crystal; space group; system; experiment; method; remark; result
cesium palladium selenide (Cs2PdSe2); No. 71; -; -; r2SCAN meta-GGA; -; "softest optical mode frequency at q = 0 (negative if unstable) 41.63 cm⁻¹; mean high-frequency relative permittivity 5.800; directionally averaged long-wavelength refractive index 2.408"
zinc iron antimonide (ZnFeSb); No. 129; -; -; HSE06 hybrid DFT; doubtful: a missing or small moment may come from starting with too little spin, or none; density of states within about 0.2 eV of the Fermi energy 0.351 states/eV per atom
Sr3Bi2Se4Te2; No. 166; -; -; rVV10; -; "hole effective mass (harmonic mean over directions) 0.623 m_0; shear modulus (VRH average) 22.47 GPa; Young's modulus (Voigt–Reuss–Hill average) 56.30 GPa; c11 73.67 GPa; c12 20.75 GPa"
GeSi9; No. 160; -; Si0.9Ge0.1 (alloy, Fd-3m): thermal conductivity = 10 W/(m K) (323 K, approximate value, thin film); GGA-PBEsol; -; "softest optical mode frequency at q = 0 (negative if unstable) 68.46 cm⁻¹; Tr(κL)/3 at room temperature 60.39 W m⁻¹ K⁻¹; κL (⊥ c, 300 K) 71.18 W m⁻¹ K⁻¹; c-axis lattice thermal conductivity at room temperature 38.83 W m⁻¹ K⁻¹; Tr(κL)/3 at room temperature with zero isotopic mass variance 65.47 W m⁻¹ K⁻¹"
TaMoRu3Ag3 intermetallic; No. 187; -; -; HSE06 hybrid DFT; -; density of states within about 0.2 eV of the Fermi energy 0.597 states/eV per atom
NbTaV intermetallic; No. 74; -; -; r2SCAN meta-GGA; without LO-TO splitting; highest-frequency Γ mode without LO–TO splitting 330 cm⁻¹
Cd2Zn3S4Se; I-4m2; -; -; GGA-PBEsol; -; elastic-constant Debye temperature TD 268.7 K
BaFe2SbAs; I4mm; -; -; DFT-LDA; doubtful: it includes the strain energy of another functional's geometry; formation energy per atom -0.5 eV/atom
Cu2GeSiAs4; No. 121; -; -; PET-MAD-S 1.6 (machine-learned potential); without LO-TO splitting; highest-frequency Γ mode without LO–TO splitting 397 cm⁻¹
TiIrAl intermetallic; No. 189; -; -; PBEsol+DMFT; -; "largest local d moment surviving at long times in the paramagnet 0.096 μ_B; largest instantaneous d-shell moment m_inst 1.571 μ_B; mass enhancement factor 1.107"
SrCaAu2Ga2 intermetallic; No. 164; -; -; HSE06 hybrid DFT; -; computed VBM–CBM gap 0.0 eV
2H-tungsten(IV) selenide; -; -; volume = 20.15 Å³/atom (diffraction); r2SCAN+D3(BJ); -; V/N 21 Å3/atom
NaBC; No. 187; -; -; GGA-PBEsol; -; "hole effective mass (harmonic mean over directions) 0.359 m_0; shear modulus (VRH average) 110.5 GPa; Young's modulus (Voigt–Reuss–Hill average) 262.4 GPa; c11 495.1 GPa; c12 74.43 GPa"
K2AcSbTe4; P2/m; -; -; PET-OMat-S (machine-learned potential); -; "shear modulus (VRH average) 13.97 GPa; Young's modulus (Voigt–Reuss–Hill average) 34.96 GPa; νH 0.252; polycrystalline longitudinal elastic wave velocity vl 2.927 km s⁻¹; vt (polycrystal) 1.687 km s⁻¹; elastic-constant Debye temperature TD 163.5 K"
Sc3Pd2Mg; P4/mmm; -; -; rev-vdW-DF2; -; density of states within about 0.2 eV of the Fermi energy 0.744 states/eV per atom
HfV2N; P4/nmm; on the lattice of HfTa2N; -; r2SCAN meta-GGA; doubtful; "nearest-neighbor distance averaged over all atoms 2.397 Å; average first-shell bond length around the V site 2.721 Å"
K2CoF2Br2; No. 12; (001) plane strained biaxially by -1%; -; HSE06 hybrid DFT; -; "maximum spin magnetic moment on a single atom 2.627 μ_B; strain energy 0.697 meV/atom; average in-plane stress (σxx + σyy)/2 (tensile > 0) -0.480 GPa"
SrNiAu2 intermetallic; No. 160; -; -; GGA-PBEsol; -; elastic-constant Debye temperature TD 181.8 K
ZnGeO3; C2/m; -; -; HSE06 hybrid DFT; -; computed Eg (direct) 3.505 eV
Pt3Ag2Cu intermetallic; No. 164; -; -; HSE06 hybrid DFT; -; softest optical mode frequency at q = 0 (negative if unstable) 33.41 cm⁻¹
lanthanum lead titanium oxide (La2PbTiO6); No. 148; -; -; HSE06 hybrid DFT; -; computed Eg (direct) 3.286 eV
TiPt6Pd intermetallic; No. 123; (001) plane strained biaxially by -2%; -; MACE-MPA-0 (machine-learned potential); without LO-TO splitting; highest-frequency Γ mode without LO–TO splitting 201 cm⁻¹
CsNa2Bi intermetallic; No. 225; -; -; GGA-PBEsol; without LO-TO splitting; highest-frequency Γ mode without LO–TO splitting 117 cm⁻¹
MoNi2Zn; P4/mmm; -; -; rMS-RPBEl; -; computed VBM–CBM gap 0.0 eV
TiPtS2Se2; No. 156; uniaxial strain ∥ [1-100]: -3%, transverse dimensions constant; -; HSE06+D3(BJ); -; "strain energy 9.388 meV/atom; σ (uniaxial, tension positive) -5.296 GPa"
FrPb2F5; I4/mmm; -; -; r2SCAN+SOC; -; formation energy per atom -2.5 eV/atom
K2MnCl5Br; I4mm; -; -; GGA-PBEsol; -; average electron effective mass 0.72 m_0
scandium ruthenium cobalt carbide (ScRuCo2C); No. 123; -; -; HSE06 hybrid DFT; -; total magnetic moment per atom 0.5 μB/atom
Rb2I2BrCl; No. 8; -; -; r2SCAN meta-GGA; -; V/N 44 Å3/atom
MnFeInGa intermetallic; No. 47; (010) plane strained biaxially by -3%; -; HSE06 hybrid DFT; -; computed VBM–CBM gap 0.0 eV
HfTiNS; No. 186; -; -; mBEEF; -; V/N 13 Å3/atom
K2SeCl4; No. 139; -; -; WC; without LO-TO splitting; highest-frequency Γ mode without LO–TO splitting 264 cm⁻¹